A-type scandium oxide(0001), t_film = 11.1 Å by PBEsol → E_vac − E_CBM 3.15 eV
AgCl, (110) film, about 10 Å thick by PBEsol → E_vac − E_CBM 4.67 eV
tetragonal silica(100) (space group I4_1/amd, no. 141), t_film = 7.0 Å by PBEsol → E_vac − E_CBM 2.82 eV [experimental value: SiO2 (phase not stated): electron affinity 0.9 eV]
monoclinic Mo2SSe3 (space group Cm, no. 8), isolated sheet, 2L by PBE+D3(BJ) (remark: doubtful) → E_vac − E_CBM 3.75 eV
zinc-blende SiGe (space group F-43m), (110) surface, 15.7 Å film, hydrogen-capped by r2SCAN → E_vac − E_CBM 3.45 eV
Zn2SeTe (space group P3m1), (11-20) surface, 6.1 Å film by LDA → E_vac − E_CBM 3.77 eV
tetragonal PbMgO2 (space group P4mm, no. 99), isolated sheet, 4L by PBE+D3(BJ) (remark: doubtful) → E_vac − E_CBM 2.73 eV
MgCd2Zn3O6, (10-10) film, about 10 Å thick ({11-20} on the underlying hexagonal axes), with Hg for the outermost Cd by HSE06@PBE → E_vac − E_CBM 4.72 eV
trigonal GaInSSe (space group P3m1, no. 156), isolated sheet, 3L by r2SCAN+D4 (remark: doubtful) → E_vac − E_CBM 4.44 eV
CdI2-type magnesium iodide, isolated sheet, 3L by rev-vdW-DF2 → E_vac − E_CBM 2.94 eV
monoclinic Sb4Se3Te3(010) (space group C2/m, no. 12), t_film = 8.3 Å by rSCAN → E_vac − E_CBM 4.07 eV
rhombohedral CdPb4STe4(11-20) (space group R3m, no. 160), t_film = 8.8 Å by LDA → E_vac − E_CBM 4.07 eV
monoclinic TiSiN2O(010) (space group Cc, no. 9), t_film = 5.8 Å by PBEsol → E_vac − E_CBM 3.27 eV
hexagonal Ca3S2Se(11-20) (space group P-6m2, no. 187), t_film = 6.0 Å by r2SCAN → E_vac − E_CBM 2.30 eV
gallium phosphide(110), t_film = 3.9 Å by PBE → E_vac − E_CBM 3.70 eV [experimental value: electron affinity 3.74 eV ((110) face, photoemission ionisation energy less the band gap)]
orthorhombic Pb2SSe(100) (space group Pmn2_1, no. 31), t_film = 6.4 Å by HSEsol → E_vac − E_CBM 3.89 eV
AuTlI4 (space group P21/c), sheet, 2 layers by PBEsol → E_vac − E_CBM 5.54 eV
cubic indium arsenide(001) (space group Pa-3, no. 205), t_film = 3.7 Å by PBEsol → E_vac − E_CBM 3.68 eV [experimental value: InAs (F-43m): electron affinity 4.9 eV]
GaS, As substituting for S in a sheet, 1 in 18 by PBEsol → E_vac − E_CBM 5.74 eV
rocksalt magnesium sulfide(001), t_film = 15.5 Å by HSE06@PBE → E_vac − E_CBM 2.24 eV
InAlN2 (space group P3m1), (11-20) surface, 8.3 Å film by HSE06 → E_vac − E_CBM 3.97 eV
hexagonal Al2SeS (space group P6_3mc, no. 186), isolated sheet, 1L by HSE06 → E_vac − E_CBM 3.74 eV
beta-silicon nitride(0001), t_film = 4.4 Å by PBEsol → E_vac − E_CBM 4.75 eV [experimental value: Si3N4 (amorphous): electron affinity 2.1 eV]
rhombohedral Mg3Hg2S4Se(11-20) (space group R3m, no. 160), t_film = 8.2 Å by RPBE → E_vac − E_CBM 3.88 eV
trigonal B2NP(11-20) (space group P3m1, no. 156), t_film = 8.7 Å by PBE → E_vac − E_CBM 3.89 eV
trigonal ZrSiC2(11-20) (space group P3m1, no. 156), t_film = 8.2 Å by PBE (remark: doubtful: the cells may differ in a second way, such as a distortion that only some of them made, so their differences needn't come from the stated change) → E_vac − E_CBM 3.10 eV
zincblende aluminum phosphide(110) (space group F-43m, no. 216), t_film = 11.7 Å by PBE → E_vac − E_CBM 4.43 eV
rhombohedral gallium telluride (space group R3m, no. 160), isolated sheet, 2L by LDA (remark: doubtful) → E_vac − E_CBM 4.21 eV
CdSiO3 (space group C2/m), (100) surface, 20.2 Å film by LDA → E_vac − E_CBM 5.48 eV
aluminum nitride(11-20), t_film = 9.4 Å by PBEsol → E_vac − E_CBM 2.89 eV [experimental value: AlN (wurtzite, P63mc): electron affinity 1.9 eV (298 K)]
trigonal ZrCe2O6(10-10) (space group P-3m1, no. 164), t_film = 13.2 Å by PBEsol → E_vac − E_CBM 3.63 eV
2H delafossite copper indium oxide(11-20), t_film = 5.0 Å by PBE → E_vac − E_CBM 4.39 eV